First-principles data

crystal  symmetry  case  functional  remark  result  expt.
triclinic Cu2C3S3  P-1, no. 2  Sb atom occupying a C lattice site (site 1 of 3), 1 in 12  PET-OMAD-S (machine-learned potential)  -  substitution energy 2.42 eV  -
SnInCuS4 thiospinel  Imma, no. 74  Si atom occupying an In lattice site, 1 in 4  DFT-PBEsol  -  calculated width of the largest electronic gap close to EF 0.408 eV; calculated ε(lowest unoccupied) − ε(highest occupied) 0.000 eV  undoped SnInCuS4 (alloy, Fd-3m): band gap = 1.58 eV (80 K, photoluminescence)
CsCl-type PdMg  Pm-3m  -  PET-OMAD-S (machine-learned potential)  -  V/N 15.5 A^3/atom  volume = 15.19 Å³/atom (diffraction)
ramsdellite TiO2  -  Lu atom occupying a Ti lattice site, 1 in 8  DFT-PBEsol  doubtful: the moment doesn't fit the electron count, so bands are partly filled on this k-mesh  net magnetic moment of the simulation cell (spin only) 0.688 Bohr magnetons; maximum atom-resolved spin moment 0.130 Bohr magnetons  -
cubic GaCoGe(110) surface  F-43m, no. 216  7.9 Å film  DFT (r2SCAN)  -  density of electronic states g(E) within roughly 0.2 eV on either side of the Fermi level 0.680 states/eV per atom  -
tetragonal ZnZrSc2(110) surface  P4/mmm, no. 123  4.5 Å film  HISS  doubtful: it includes the strain energy of another functional's geometry  γ_surf 1.27 J m⁻²  -
tetragonal K4Cs4TeSe3  I4mm, no. 107  -  DFT (r2SCAN)  -  mh* (harmonic average over directions) 1.690 m_e; GH 6.11 GPa; modulus of elasticity (Hill average) 16.12 GPa; ΔE_mix vs. P4/nmm CsKSe and P4/nmm CsKTe 6.873 meV atom⁻¹; Poisson's ratio (Hill) 0.320; longitudinal wave velocity of the polycrystalline aggregate 2.583 km/s  -
hexagonal AlZn3V3  P63/m, no. 176  -  GAM  -  density of electronic states g(E) within roughly 0.4 eV on either side of the Fermi level 0.713 states/eV per atom  -
SrAc2S2H4  I4/mmm  (100) surface, 8.3 Å film  hybrid DFT (HSE06)  -  γ_surf 0.82 J m⁻²  -
tetragonal Pd6ScSb  P4/mmm, no. 123  -  DFT (r2SCAN)  -  density of electronic states g(E) within roughly 0.4 eV on either side of the Fermi level 0.397 states/eV per atom  -
monoclinic BiScO3  P21/c, no. 14  -  DFT-PBEsol  -  V/N 13.7 A^3/atom  BiScO3 (C2): volume = 13.73 Å³/atom (diffraction)
monoclinic Mo9Nb3S6As2Se16  Cm, no. 8  far pair  r2SCAN+D3(BJ)  -  density of electronic states g(E) within roughly 0.4 eV on either side of the Fermi level 0.426 states/eV per atom; energy change ΔE on forming the pair from isolated defects -0.057 eV  -
monoclinic La4N2Se3  C2/c, no. 15  Sb atom occupying a Se lattice site (14-fold site), 1 in 12  hybrid DFT (HSE06)  -  substitution energy 3.51 eV  -
tetragonal Zn2PdNb  P4/mmm, no. 123  -  hybrid DFT (HSE06)  doubtful: it includes the strain energy of another functional's geometry  formation energy -0.35 eV per atom  -
rhombohedral AgAu2Nb(11-20) surface  R3m, no. 160  8.7 Å film  hybrid DFT (HSE06)  -  work function Φ 4.37 eV  -
tetragonal MoTa5(110) surface  P4/mmm, no. 123  6.9 Å film  EAM (force field)  -  γ_surf 2.02 J m⁻²  -
MgZr2As2  P4/mbm  -  DFT (r2SCAN)  -  lattice parameter along the a axis 7.342 Å; c 3.606 Å; volumetric mass density 6.091 g/cm^3; mean distance to the closest neighbouring atom 2.789 Å; minimum interatomic distance 2.787 Å  -
RbSrCl3  P4/mbm  -  PET-OMat-S+D3(BJ) (machine-learned potential)  -  single-crystal elastic constant C44 7.66 GPa; Poisson's ratio (Hill) 0.313; longitudinal wave velocity of the polycrystalline aggregate 3.564 km/s; polycrystalline shear wave velocity 1.861 km/s; elastic-constant Debye temperature TD 192.0 K  -
tetragonal InZn2Hf3(110) surface  P4/mmm, no. 123  8.5 Å film  DFT-PBEsol  -  density of electronic states g(E) within roughly 0.2 eV on either side of the Fermi level 0.873 states/eV per atom  -
tetragonal Al2Au7Mg(110) surface  I4/mmm, no. 139  4.3 Å film  PET-MAD-S 1.6 (machine-learned potential)  -  γ_surf 0.79 J m⁻²  -
tetragonal Hg3CdSe4  I-42m, no. 121  In atom occupying a Cd lattice site, 1 in 4  hybrid DFT (HSE06)  doubtful: it includes the strain energy of another functional's geometry  substitution energy 0.39 eV  -
Ca2Pt3InGa4  C222  Ge substituting for Ga (site 1 of 3), 1 in 12  optB88-vdW  -  density of electronic states g(E) within roughly 0.4 eV on either side of the Fermi level 0.453 states/eV per atom  -
tetragonal IrMo(110) surface  P4/mmm, no. 123  3.9 Å film  DFT-PBEsol  -  γ_surf 3.36 J m⁻²  -
tetragonal Ir5TiMg2B2  P4/mbm, no. 127  Ta atom occupying a Ti lattice site, 1 in 4  BEEF-vdW  -  density of electronic states g(E) within roughly 0.4 eV on either side of the Fermi level 0.207 states/eV per atom  -
hexagonal Al5NiSc3  P-62m, no. 189  -  DFT-PBEsol  -  lowest zone-centre optic mode frequency (negative when imaginary) 159.0 cm^-1  -
tetragonal In3Ag3LiBa2Ge  P-4m2, no. 115  -  DFT-PBEsol  -  V/N 25.2 A^3/atom  -
monoclinic In2Y4O  P21/m, no. 11  -  DFT (r2SCAN)  -  lattice parameter along the a axis 6.366 Å; b 6.859 Å; c 9.063 Å  -
Ba3Sr2Pt  Immm  -  SevenNet-l3i5 (machine-learned potential)  -  bulk elastic modulus 24 GPa  -
tetragonal AlRbO2(110) surface  I-42d, no. 122  4.0 Å film  hybrid DFT (HSE06)  -  valence band maximum below the vacuum level 5.40 eV  -
Ca2Ni4AlGa3  C222  -  MACE-MPA-0 (machine-learned potential)  -  formation energy -0.40 eV per atom  -
tetragonal NiMgSi  P4/nmm, no. 129  Au atom occupying a Ni lattice site, 1 in 8  r2SCAN+rVV10  -  density of electronic states g(E) within roughly 0.4 eV on either side of the Fermi level 0.475 states/eV per atom  -
TiFeO4  I-4m2  Co substituting for Fe, 1 in 5  DFT-PBEsol  -  substitution energy 0.87 eV  -